Computed values

CHGNet 0.3.0 (machine-learned potential) run on Cu4O3 [I41/amd, No. 141] finished: volume per atom = 12 Å³ per atom; vs experiment: volume 12.09 Å³/atom (diffraction)
r2SCAN meta-GGA run on Na2HgSnCl6 [R3, No. 146] finished: minimum optical phonon frequency ω_min at the Γ point (imaginary modes negative) = 51.95 1/cm
GGA-PBEsol run on MgMn2Hg2Te5 [Cm, No. 8], constrained to the MgCd2Hg2Te5 lattice finished: maximum local spin moment = 4.254 Bohr magnetons
HSE12 run on CoNi [Pmma, No. 51], external pressure of 20 GPa finished: total magnetic moment per atom = 1.3 μB per atom; vs experiment: Co0.5Ni0.5 (alloy, Fm-3m) at ambient pressure: saturation moment per atom 1.14 μB
r2SCAN meta-GGA run on Mn5Pt4Au [P4/mmm, No. 123], spins antiparallel between neighbouring (110) planes finished: mean density of states in a window of roughly ±0.4 eV centred on EF = 0.325 states/eV per atom, maximum local spin moment = 4.215 Bohr magnetons, E − EFM (FM-initialized reference) = -101.5 meV per Mn atom
rMS-RPBEl run on Co2In3 [P-3m1, No. 164] (remark: doubtful) finished: volume per atom = 18 Å³ per atom
HSE06 hybrid DFT run on SrPbCr2O8 [I-4m2, No. 119] finished: calculated energy gap = 3.8 eV
MACE-MPA-0 (machine-learned potential) run on AuBe5-type UNi5, +3% biaxial strain parallel to (001) finished: strain energy per atom = 15.45 meV atom⁻¹, mean in-plane stress (negative in compression) = 6.133 GPa
PET-OMAD-S (machine-learned potential) run on ZrIr2Pd [P4/mmm, No. 123] (remark: without LO-TO splitting) finished: ω_max(Γ) = 214 1/cm
BLYP run on IrRh3Al12 [Imm2, No. 44] finished: mean density of states in a window of roughly ±0.4 eV centred on EF = 0.210 states/eV per atom
PET-OMAD-S (machine-learned potential) run on Al3B3N4As2 [P3m1, No. 156] finished: volume per atom = 11 Å³ per atom
r2SCAN meta-GGA run on Sc2C [P-3m1], at 8 GPa finished: reflectivity at 589 nm = 35.23 %, 589 nm refractive index = 2.983, k (589 nm) = 1.599, 193 nm refractive index = 1.838, k (193 nm) = 1.474
SevenNet-l3i5 (machine-learned potential) run on D022 VPt3 finished: volume per atom = 15 Å³ per atom; vs experiment: volume 14.58 Å³/atom (diffraction)
PBEsol+D3 run on Cl [C2/m, No. 12] (remark: doubtful: it includes the strain energy of another functional's geometry) finished: total energy with respect to the P21/c structure = 12.41 meV atom⁻¹
r2SCAN meta-GGA run on BaLuAgS3 [Cmcm, No. 63], -0.5% biaxial strain parallel to (001) finished: volume per atom = 24 Å³ per atom
r2SCAN meta-GGA run on K2TaSBr5 [I4mm, No. 107] finished: volume per atom = 31 Å³ per atom